First-principles data

r2SCAN+rVV10 predicts that Ir2La6Se3Te [C2/m] has a colour CIELAB (L*) of 60, a colour CIELAB (a*) of -3, a colour CIELAB (b*) of -10 and a colour CIELAB (C*) of 11.
r2SCAN gives Ca5MgZn4 intermetallic [P4/mmm] a states at the Fermi level of 0.63 per eV per atom.
r2SCAN+U gives Bi2CoTiO6 (bismuth cobalt titanium oxide) [Pm] a mean electron mass of 0.40 electron masses.
r2SCAN+U shifted to the HSE06 gap predicts that F6MnSi [P2_1/c] has a refractive index at long wavelengths of 1.40, an electronic permittivity of 1.96, a refractive index at 589 nm of 1.41, a birefringence at long wavelengths of 0.001, a birefringence at 589 nm of 0.001 and a Abbe number of 110.
r2SCAN gives In2Ga7 intermetallic [P-31m] an interband ε2 (0.5 eV) of 98, an interband ε2 (0.75 eV) of 34, an interband ε2 (1 eV) of 16, an interband ε2 (1.25 eV) of 22, an interband ε2 (1.5 eV) of 29 and an interband ε2 (2 eV) of 37.
r2SCAN+U gives Mn3CrO6 (manganese chromium oxide) [P1] an elastic constant (C24) of 23.0 GPa, an elastic constant (C25) of -7.9 GPa, an elastic constant (C26) of 1.9 GPa, an elastic constant (C34) of 26.5 GPa, an elastic constant (C35) of -8.9 GPa and an elastic constant (C36) of 1.9 GPa.
r2SCAN+rVV10 predicts that NaAlBr4 (sodium aluminum bromide) [Pnma] has an energy of formation of -1.47 eV per atom.
HSE06 gives O4PV [Cc] a sizes of the largest moments within atomic spheres (V) of 1.59 μB. Experiment gives O4PV (Cmcm) an ordered moment of 0.8 μB (for V, 2 K, neutron powder diffraction).